{"formula": "MgGeN2", "sg": "P3m1", "case": "(11-20) surface, 4.8 Å film", "xc": "HSE06@PBE", "EA [eV]": 4.06}
{"formula": "ZrCl3", "sg": "P63/mcm", "case": "Ti substituting for Zr, 25% Ti", "xc": "r²SCAN", "remark": "doubtful", "density of states within about 0.4 eV of the Fermi energy [states/eV per atom]": 0.244, "spin polarization ratio near the Fermi energy [%]": 62.11, "total spin magnetic moment of the cell [Bohr magnetons]": 0.668, "largest single-site spin moment (m_max) [Bohr magnetons]": 0.677}
{"formula": "ordered GaTe0.5S0.5", "case": "free-standing 2D crystal", "xc": "HSE06@PBE", "remark": "doubtful", "EA [eV]": 4.08}
{"formula": "PbSiGe2", "sg": "R3m", "xc": "GGA-PBEsol", "length of lattice vector a [Å]": 4.168, "unit-cell edge length c [Å]": 20.78, "density [g cm⁻³]": 6.065, "⟨d_NN⟩ [Å]": 2.484, "shortest interatomic distance [Å]": 2.392}
{"formula": "orthorhombic platinum monosilicide (1 0 0) surface", "sg": "Pnma, orthorhombic", "case": "slab thickness = 13.9 Å", "xc": "LDA", "density of states within about 0.2 eV of the Fermi energy [states/eV per atom]": 0.293}
{"formula": "4H-SnS2", "sg": "P63mc", "case": "sheet, 2 layers", "experiment": "SnS2 (P-3m1): electron affinity = 4.16 eV (single crystal, 300 K, slight surface contamination, possible band bending, XPS and IPES)", "xc": "PBEsol+D3", "remark": "doubtful", "EA [eV]": 5.30}
{"formula": "elemental iron", "sg": "Fm-3m, cubic", "experiment": "Fe (Im-3m): volume = 11.64 Å³/atom (10 K, diffraction)", "xc": "GGA-PBE", "remark": "doubtful", "volume per atom [Å³ per atom]": 10.7}
{"formula": "Al4As3Sb", "sg": "Cm", "case": "(010) surface, 6.2 Å film", "xc": "HSE06@PBE", "remark": "doubtful: the step to a band edge, which was taken from another method's bands, may not hold here", "ionization energy [eV]": 5.58}
{"formula": "MgZnF4", "sg": "I41md", "xc": "SevenNet-l3i5 (machine-learned potential)", "E_f [eV per atom]": -2.96}
{"formula": "ordered Hf0.25Zr0.25Ti0.5Si2", "sg": "Cm, monoclinic", "case": "neutral titanium-on-silicon antisite defect (site 2 of 6), 24-atom supercell", "xc": "GGA-PBEsol", "density of states within about 0.4 eV of the Fermi energy [states/eV per atom]": 0.319}
{"formula": "Sn2Ca9GeO3", "sg": "P-3m1, trigonal", "xc": "SevenNet-l3i5 (machine-learned potential)", "volume per atom [Å³ per atom]": 22.3}
{"formula": "wurtzite gallium mononitride (10-10) surface", "sg": "P6_3mc, hexagonal", "case": "slab thickness = 11.0 Å", "experiment": "GaN (P63mc): ionisation energy = 7.5 eV (p-type; sum of electron affinity and band gap)", "xc": "revPBE+D3(BJ)", "ionization energy [eV]": 5.41}